Calculated properties

1. YTaSe4 (C2/c): r²SCAN average bond length from Ta to its 6 closest atoms 2.592 Å
2. SrRhAs (P63/mmc), (11-20) surface, 6.2 Å film: r²SCAN vacuum work function 3.14 eV
3. SnRbSe2S (P-1, triclinic): GGA-PBEsol average electronic part of the relative permittivity 6.226, n_avg (long-wavelength limit, mean over directions) 2.495
4. SnPtMg (P-62m, hexagonal), Al on the Pt site (Al_Pt) (next to 3 Mg and 6 Sn), 1 out of 9: r²SCAN electronic density of states near the Fermi level (within about 0.4 eV) 0.322 states/eV per atom
5. (100) TaB2 surface (I41/amd, tetragonal), 7.9 Å slab: HSE electronic density of states near the Fermi level (within about 0.2 eV) 0.207 states/eV per atom
6. Zn13Ni (C2/m, monoclinic): PET-OMat-S (machine-learned potential) atomic volume 14.6 Å3/atom
7. GaSBr (Pmn21, orthorhombic), two-dimensional crystal, 2 layers thick: TASK theoretical smallest direct gap 3.643 eV
8. Cs2PuO2Cl4 (C2/m): GGA-PBEsol a 12.21 Å, unit-cell edge length b 7.439 Å, unit-cell edge length c 5.942 Å, β angle of the conventional unit cell 95.87 °; vs measured: a = 11.949, b = 7.729, c = 5.785 Å (single crystal, 141 K, single-crystal X-ray diffraction, on the paper's own axes)
9. Hf2Pt (Fd-3m), Zr substituting for Hf (14-fold site), 1 in 16: r²SCAN a 12.46 Å, average distance from the dopant site to its 2 nearest neighbors 2.737 Å, relative change in mean atomic volume 0.230 %
10. ZnZr5 (P4/mmm, tetragonal): r2SCAN+rVV10+SOC electronic density of states near the Fermi level (within about 0.2 eV) 1.230 states/eV per atom
11. (100) InNi5 surface (Cmmm, orthorhombic), 3.6 Å slab: GGA-PBEsol average nearest-neighbor distance 2.406 Å, distance between the top and bottom atomic planes of the slab 3.018 Å, minimum interatomic distance 2.327 Å
12. Ti3C2O (C2/m, monoclinic), neutral C monovacancy (V_C) (site 3 of 3), 36-atom host supercell: GGA-PBEsol electronic density of states near the Fermi level (within about 0.4 eV) 0.379 states/eV per atom
13. In2Na2SiS6 (Cc, monoclinic): HSE a 12.05 Å, unit-cell edge length b 7.957 Å, unit-cell edge length c 12.36 Å
14. Pt3TeS5, sheet: LDA (remark: doubtful) VBM depth below vacuum 5.57 eV
15. MgZn2P2 (P-3m1), (11-20) surface, 5.9 Å film: WC EA 4.38 eV
16. (001) NiNbGe surface (I4/mmm, tetragonal), 6.4 Å slab: r2SCAN-L electronic density of states near the Fermi level (within about 0.2 eV) 0.600 states/eV per atom
17. PtRu (P4/nmm, tetragonal), neutral Ru antisite on the Pt site (Ru_Pt), 36-atom cell, Ru-rich growth conditions: GGA-PBEsol energy of formation 0.27 eV
18. FrMnBr3 (P63/mmc), (10-10) surface, 13.2 Å film: GGA-PBEsol (remark: not the ground state) VBM depth below vacuum 4.37 eV
19. SnNbZr2S6Te2 (Cm, monoclinic): rev-vdW-DF2 atomic volume 24.3 Å3/atom
20. HfMoGa6 (P4/mmm), Ta substituting for Hf, 1 in 4: HSE ΔE_sub 0.78 eV
21. Ni2IrHf5 (Fmmm, orthorhombic), neutral Hf monovacancy (V_Hf) (15-fold site), 32-atom supercell, referenced to the pure elements: r²SCAN energy of formation 2.74 eV
22. (0001) Al4Co3 surface (R-3m, rhombohedral), 19.2 Å slab: LDA (remark: doubtful: it includes the strain energy of another functional's geometry) surface energy 2.02 J/m²
23. FeMgLiO3 (C2, monoclinic), Sn on the Fe site (Sn_Fe), 1 out of 8: r²SCAN a 5.067 Å, unit-cell edge length b 8.986 Å, unit-cell edge length c 2.985 Å, average distance from the dopant site to its 6 nearest neighbors 2.064 Å, relative change in mean atomic volume 1.750 %
24. (10-10) PdHfAs surface (P-62m, hexagonal), 23.0 Å slab: r²SCAN theoretical band gap 0.00 eV